According to LDA, InGaAlN3 (Cm) has a calculated band gap Eg of 1.4 eV.

According to PBEsol+U, MnVO3 (R-3) has a max. atomic spin moment ms of 4.363 Bohr magnetons.

According to PBE, TaMoN2 (P-3m1) has a unit-cell edge length a of 2.892 Å, a c-axis length of 5.784 Å, a crystal density of 12.09 g cm⁻³ and an average nearest-neighbor distance ⟨dNN⟩ of 2.205 Å.

According to MACE-MPA-0 (machine-learned potential), Ni2La2I (No. 187) (under biaxial strain of -0.75% in the (11-20) plane) has an energy relative to the unstrained structure of 0.468 meV atom⁻¹ and a half-trace of the in-plane stress tensor (compression negative) of -0.383 GPa.

According to r²SCAN, Sn7SSe3Te3 (No. 8) (cell parameters taken from Pb7SSe3Te3) (remark: doubtful: a control may not isolate what it is meant to, or may not be quite as described) has a calculated Eg^dir of 0.583 eV.

At the PBE level, Co2SrAs2 (No. 139) shows a formation energy per atom of -0.6 eV atom⁻¹.

Experimentally, unstrained TiSrO3 (cubic perovskite, Pm-3m) has a = 3.9 Å (ceramic, 298 K, powder XRD). Experimentally, unstrained TiSrO3 (tausonite, cubic perovskite, Pm-3m) has a density of 5.12 g/cm³. At the LDA level, cubic TiSrO3 (under uniaxial strain of -1.2% in the [111] direction) shows a unit-cell edge length a of 3.854 Å, a crystal density of 5.322 g cm⁻³, an average nearest-neighbor distance ⟨dNN⟩ of 2.084 Å, a d_min(O–first shell) of 1.927 Å, a longest O bond length in the first coordination shell of 1.927 Å and an avg. transverse strain εT of 0.310 %.

When ZrF4 (P42/m) at ambient pressure is measured, the volume is 12.04 Å³/atom (293 K, diffraction). According to MACE-MPA-0+D3(BJ) (machine-learned potential), ZrF4 (No. 68) (under 6 GPa) has a volume per atom of 12 Å³/atom.

At the PBEsol level, Zr2Y2O7 (No. 227) shows a volume per atom of 13 Å³/atom.

At the MACE-MPA-0 (machine-learned potential) level, Ni3CoTi4Si4 (No. 6) (remark: without LO-TO splitting) shows a highest-frequency Γ mode without LO–TO splitting of 395 1/cm.

At the PBE level, AgCuIn4 (I422) shows a calculated band gap Eg of 0.0 eV.

According to PBE+D3(BJ), In2Te5 (I4/m) has a hole conductivity effective mass (directional harmonic mean) of 0.320 m0.

As measured, Zn2MgO3 (alloy, P63mc) has a band gap of 3.99 eV (film, optical transmission). At the HSE06@PBE level, Zn2MgO3 (No. 164) shows a calculated band gap Eg of 3.8 eV.

In the lab, AlN (P63mc) shows a band gap of 6.2 eV (2H, direct). At the PW91 level, AlN shows a calculated band gap Eg of 4.2 eV.

According to PBEsol, PdAgCuBi (P3m1) (on the lattice of PdAgCuIn) has an average nearest-neighbor distance ⟨dNN⟩ of 2.660 Å and a mean bond length between the Bi site and its 12 nearest neighbours of 2.892 Å.

At the PBE level, HfNbTi2Si4 (Pmm2) (at 3 GPa) shows a volume per atom of 15 Å³/atom.

At the SevenNet-0 (machine-learned potential) level, Mn3Ir2Al3 (P-6m2) (-2% uniaxial strain along [0001]) shows an energy relative to the unstrained structure of 3.901 meV atom⁻¹ and a uniaxial stress (tension positive) of -4.023 GPa.

At the MACE-MPA-0+D3(BJ) (machine-learned potential) level, MoW3S2Se6 (No. 6) (under uniaxial strain of +1.5% in the [010] direction) shows a volume per atom of 20 Å³/atom.

At the PBEsol+D3(BJ) level, In4TeSe2S (No. 156) shows a volume per atom of 28 Å³/atom.

At the PBEsol level, InCd3 (No. 71) (under uniaxial strain of -1.6% in the [100] direction) shows a calculated band gap Eg of 0.0 eV.

According to PBE+D3(BJ), ReNbS2Te2 (No. 187) (under 1 GPa) has a volume per atom of 21 Å³/atom.

According to optB88-vdW, AlTi4C2As (No. 187) has a calculated band gap Eg of 0.0 eV.

At the PBE level, a two-dimensional (2D) nanosheet of WVSe4 (remark: doubtful) shows a work function Φ of 5.3 eV.

According to PET-OMAD-S (machine-learned potential), WZr2HfC4 (No. 8) has a formation energy per atom of -0.8 eV atom⁻¹.

At the PBE level, a two-dimensional (2D) nanosheet of PbSn3O4 (uniaxially strained in-plane by +1.6%, normal to a shortest lattice vector) shows a calculated Eg^dir of 2.783 eV.

At the PBEsol level, SnTeO5 (Amm2) shows a formation energy per atom of -1.0 eV atom⁻¹.

At the PBE level, Pb3SnTi2O9 (P4/mmm) shows a calculated band gap Eg of 1.7 eV.

According to PBE, Al2Tl2SO3 (No. 166) has a CBM effective mass of 0.47 m0.

Experiment gives Cd0.25Zn0.75S (alloy, P63mc) a band gap of 3.2 eV (film, optical absorption). According to PBEsol, CdZn3S4 (Amm2) has a calculated Eg^dir of 1.754 eV.

According to r²SCAN, Ni3Co2Si10 (No. 71) (under uniaxial strain of -3% in the [100] direction) (remark: doubtful: the average over energy may be far from the value at the Fermi level itself, and can even change the other way) has an electronic density of states near the Fermi level (within about 0.4 eV) of 0.144 states/eV per atom.

Measurements on Cu3Pd (Pm-3m) find a volume of 12.56 Å³/atom (diffraction). At the RPBE level, L12 Cu3Pd (No. 221) shows a volume per atom of 13 Å³/atom.

According to PBE, TiBa3O5 (No. 140) (under 4 GPa) has a unit-cell edge length a of 7.269 Å, a c-axis length of 11.85 Å, a crystal density of 5.728 g cm⁻³, an average nearest-neighbor distance ⟨dNN⟩ of 2.223 Å, a d_min(Ba–first shell) of 2.640 Å and a longest Ba bond length in the first coordination shell of 3.014 Å.